Relaxed structures from a DFT study of ZnO (P63mc) with P on 2.78% of the Zn sites (1.2×10²¹ cm⁻³); periodic array of neutral dopants, at the undoped r2SCAN lattice

They can include metastable forms, forms that only their symmetry keeps from distorting, and reference structures, such as a clean host or a free molecule. Many lattices were held, and may come from another functional.

A doped cell (36 O, 1 P and 35 Zn atoms), relaxed in r2SCAN on the undoped crystal's lattice:
72
Lattice="9.7064 0 0 4.8532 8.406 0 0 0 10.4233" pbc="T T T"
Zn 6.405 1.906 0.019
Zn 9.773 1.906 0.019
Zn 4.853 4.594 0.019
Zn 11.325 4.594 0.019
Zn 8.089 4.67 0.032
Zn 6.537 7.511 0.019
Zn 9.641 7.511 0.019
P 12.942 7.472 0.011
O 12.942 7.472 1.578
O 3.235 1.868 1.962
O 6.47 1.854 1.962
O 9.708 1.854 1.962
O 4.841 4.676 1.962
O 8.089 4.67 1.999
O 11.336 4.676 1.962
O 6.46 7.48 1.962
O 9.718 7.48 1.962
Zn 1.63 0.941 2.634
Zn 4.841 0.941 2.634
Zn 8.089 1.03 2.638
Zn 3.235 3.721 2.634
Zn 6.47 3.736 2.62
Zn 9.707 3.736 2.62
Zn 4.936 6.49 2.638
Zn 8.089 6.539 2.62
Zn 11.241 6.49 2.638
O 1.616 0.933 4.596
O 4.855 0.933 4.596
O 8.089 0.929 4.572
O 3.235 3.739 4.596
O 6.463 3.731 4.585
O 9.715 3.731 4.585
O 4.849 6.54 4.572
O 8.089 6.548 4.585
O 11.328 6.54 4.572
Zn 3.235 1.868 5.21
Zn 6.463 1.872 5.222
Zn 9.714 1.872 5.222
Zn 4.853 4.661 5.222
Zn 8.089 4.67 5.189
Zn 11.325 4.661 5.222
Zn 6.478 7.477 5.222
Zn 9.699 7.477 5.222
Zn 12.942 7.472 5.186
O 3.235 1.868 7.187
O 6.477 1.863 7.216
O 9.7 1.863 7.216
O 4.852 4.677 7.216
O 8.089 4.67 7.162
O 11.325 4.677 7.216
O 6.464 7.469 7.216
O 9.713 7.469 7.216
O 12.942 7.472 7.182
Zn 8.089 0.932 7.715
Zn 4.852 6.539 7.715
Zn 11.325 6.539 7.715
Zn 1.628 0.94 7.798
Zn 4.843 0.94 7.798
Zn 3.235 3.724 7.798
Zn 6.489 3.746 7.798
Zn 9.688 3.746 7.798
Zn 8.089 6.517 7.798
O 1.606 0.927 9.782
O 4.865 0.927 9.782
O 3.235 3.75 9.782
O 6.478 3.74 9.786
O 9.699 3.74 9.786
O 8.089 6.53 9.786
O 8.089 0.545 9.915
O 4.516 6.733 9.915
O 11.661 6.733 9.915
Zn 3.235 1.868 10.414

A doped cell (36 O, 1 P and 35 Zn atoms), relaxed in r2SCAN on the undoped crystal's lattice:
72
Lattice="9.7064 0 0 4.8532 8.406 0 0 0 10.4233" pbc="T T T"
Zn 3.235 1.868 0.004
Zn 6.41 1.907 0.034
Zn 9.768 1.907 0.034
Zn 4.856 4.597 0.034
Zn 11.321 4.597 0.034
Zn 8.089 4.67 0.02
Zn 6.535 7.506 0.034
Zn 9.642 7.506 0.034
O 12.942 7.472 1.361
O 3.235 1.868 1.982
O 6.446 1.87 1.995
O 9.731 1.87 1.995
O 4.843 4.647 1.995
O 11.335 4.647 1.995
O 8.089 4.67 1.998
O 6.485 7.492 1.995
O 9.692 7.492 1.995
Zn 8.089 0.978 2.517
Zn 4.891 6.516 2.517
Zn 11.286 6.516 2.517
Zn 1.636 0.944 2.66
Zn 4.835 0.944 2.66
Zn 3.235 3.715 2.66
Zn 6.476 3.739 2.652
Zn 9.702 3.739 2.652
Zn 8.089 6.533 2.652
O 8.089 0.923 4.478
O 4.844 6.543 4.478
O 11.334 6.543 4.478
O 1.612 0.931 4.627
O 4.859 0.931 4.627
O 3.235 3.742 4.627
O 6.466 3.733 4.621
O 9.711 3.733 4.621
O 8.089 6.544 4.621
Zn 12.942 7.472 5.131
Zn 3.235 1.868 5.237
Zn 6.495 1.853 5.224
Zn 9.683 1.853 5.224
Zn 4.852 4.698 5.224
Zn 8.089 4.67 5.234
Zn 11.325 4.698 5.224
Zn 6.446 7.459 5.224
Zn 9.731 7.459 5.224
O 12.942 7.472 7.081
O 6.501 1.85 7.218
O 9.677 1.85 7.218
O 3.235 1.868 7.213
O 4.852 4.705 7.218
O 8.089 4.67 7.207
O 11.325 4.705 7.218
O 6.44 7.455 7.218
O 9.737 7.455 7.218
Zn 1.614 0.932 7.802
Zn 4.857 0.932 7.802
Zn 3.235 3.74 7.802
Zn 6.47 3.736 7.802
Zn 9.707 3.736 7.802
Zn 8.089 6.539 7.802
Zn 8.089 0.884 7.853
Zn 4.81 6.563 7.853
Zn 11.367 6.563 7.853
O 1.619 0.935 9.79
O 4.852 0.935 9.79
O 3.235 3.734 9.79
O 6.477 3.739 9.791
O 9.701 3.739 9.791
O 8.089 6.532 9.791
O 8.089 0.916 9.965
O 4.838 6.547 9.965
O 11.339 6.547 9.965
P 12.942 7.472 10.129

A doped cell (36 O, 1 P and 35 Zn atoms), relaxed in r2SCAN on the undoped crystal's lattice:
72
Lattice="9.7064 0 0 4.8532 8.406 0 0 0 10.4233" pbc="T T T"
Zn 6.425 1.855 0.019
Zn 4.818 4.636 0.019
Zn 9.776 1.787 0.093
P 12.887 7.44 0.075
Zn 6.436 7.57 0.093
O 13.086 7.555 1.721
O 11.356 4.68 1.92
O 9.734 7.492 1.919
O 3.273 1.888 1.957
O 6.518 1.872 1.97
O 9.761 1.863 2.04
O 4.88 4.709 1.97
O 8.104 4.678 1.963
O 6.497 7.519 2.04
Zn 11.304 6.524 2.534
Zn 4.877 0.945 2.593
Zn 3.259 3.749 2.593
Zn 6.499 3.752 2.626
Zn 9.725 3.762 2.591
Zn 8.123 6.539 2.591
Zn 1.69 0.974 2.69
Zn 8.127 1.029 2.669
Zn 4.955 6.524 2.67
O 11.351 6.552 4.486
O 1.642 0.946 4.649
O 8.101 0.921 4.608
O 4.882 0.958 4.559
O 3.272 3.747 4.559
O 6.479 3.74 4.601
O 9.703 3.731 4.559
O 8.085 6.535 4.559
O 4.849 6.555 4.609
Zn 11.334 4.666 5.142
Zn 9.71 7.481 5.142
Zn 3.276 1.89 5.227
Zn 6.48 1.877 5.244
Zn 9.723 1.889 5.249
Zn 4.867 4.673 5.245
Zn 8.108 4.68 5.23
Zn 6.499 7.474 5.249
Zn 12.924 7.461 5.236
O 11.329 4.608 7.088
O 9.657 7.505 7.088
O 9.687 1.848 7.232
O 3.256 1.879 7.201
O 6.5 1.859 7.244
O 4.86 4.701 7.246
O 8.096 4.673 7.199
O 12.885 7.439 7.229
O 6.446 7.464 7.232
Zn 1.638 0.945 7.801
Zn 4.855 0.912 7.799
Zn 8.098 0.902 7.791
Zn 3.219 3.748 7.8
Zn 6.492 3.749 7.829
Zn 11.245 6.49 7.753
Zn 4.831 6.563 7.793
Zn 9.723 3.763 7.857
Zn 8.122 6.537 7.856
O 10.47 6.043 9.411
O 4.868 0.891 9.789
O 1.655 0.954 9.783
O 9.56 3.525 9.812
O 6.423 3.709 9.814
O 3.206 3.769 9.789
O 7.835 6.516 9.811
O 8.168 0.6 9.993
O 4.604 6.773 9.992
Zn 3.27 1.887 10.403
Zn 11.211 4.601 10.365
Zn 8.09 4.671 10.395
Zn 9.591 7.408 10.364
